DFT results

r²SCAN run on rock-salt ZrN, ε_biax = -1.6% in the (110) plane finished: room-temperature resistivity = 13.4 μΩ cm; vs experiment: unstrained ZrN (fcc, Fm-3m): resistivity = 21 μΩ cm
GGA-PBEsol run on C3 Ti2 Zr2 (space group R-3m) finished: density of states within about 0.2 eV of the Fermi energy = 0.623 states/eV per atom, Hill-averaged shear modulus GH = 73.20 GPa, E_VRH = 191.7 GPa, elastic stiffness coefficient c11 = 374.6 GPa, elastic stiffness coefficient c12 = 112.9 GPa, elastic stiffness coefficient c13 = 89.77 GPa
GGA-PBEsol run on In8 N5 P3 (space group P3m1) finished: compression modulus = 96 GPa
HSE06+D3(BJ) run on Bi2 Te5 (space group C2/m) finished: calculated band gap = 0.00 eV
MACE-MPA-0 (machine-learned potential) run on cubic CaZrF6, ε_biax = +0.8% in the (001) plane finished: E_strain = 1.081 meV atom⁻¹, mean in-plane stress (negative in compression) = 1.046 GPa
r²SCAN run on Al6 Ba1 Pt1 (space group P4/mmm) finished: room-temperature resistivity = 14.1 μΩ cm
r²SCAN run on V2AgPd5 (space group I4/mmm) (remark: not the ground state) finished: density of states within about 0.2 eV of the Fermi energy = 0.533 states/eV per atom, spin polarization near EF = 65.02 %, largest local magnetic moment (spin contribution) = 1.966 μ_B
r²SCAN run on F6 Sr1 Zn2 (space group P-31m), uniaxially strained by -2% along [1-100] finished: average volume per atom = 14.1 Å³/atom
r²SCAN run on Al1 In1 N1 Sb1 (space group R3m) finished: crystallographic density Dx = 5.792 g/cm3, mean nearest-neighbour distance = 2.328 Å, lattice parameter a = 3.266 Å, c = 51.68 Å, avg. NN distance at the N site (4 neighbors) = 2.071 Å
Tersoff (force field) run on Ge1 Si1 (space group P-6m2) (remark: without LO-TO splitting) finished: maximum zone-center phonon frequency (no LO-TO splitting) = 503 cm-1; vs experiment: Si0.5Ge0.5 (diamond-type random alloy, Fd-3m): highest zone-centre phonon = 490 cm⁻¹ (film, 300 K, Raman scattering)
PET-OMAD-S (machine-learned potential) run on Ba3 Sn1 Te4 (space group Pm-3m) finished: ΘD (elastic) = 169.1 K
r²SCAN run on In1 Ir2 Y2 (space group Immm), ε_biax = -1.5% in the (100) plane finished: density of states within about 0.2 eV of the Fermi energy = 0.642 states/eV per atom, E_strain = 4.958 meV atom⁻¹, mean in-plane stress (negative in compression) = -2.587 GPa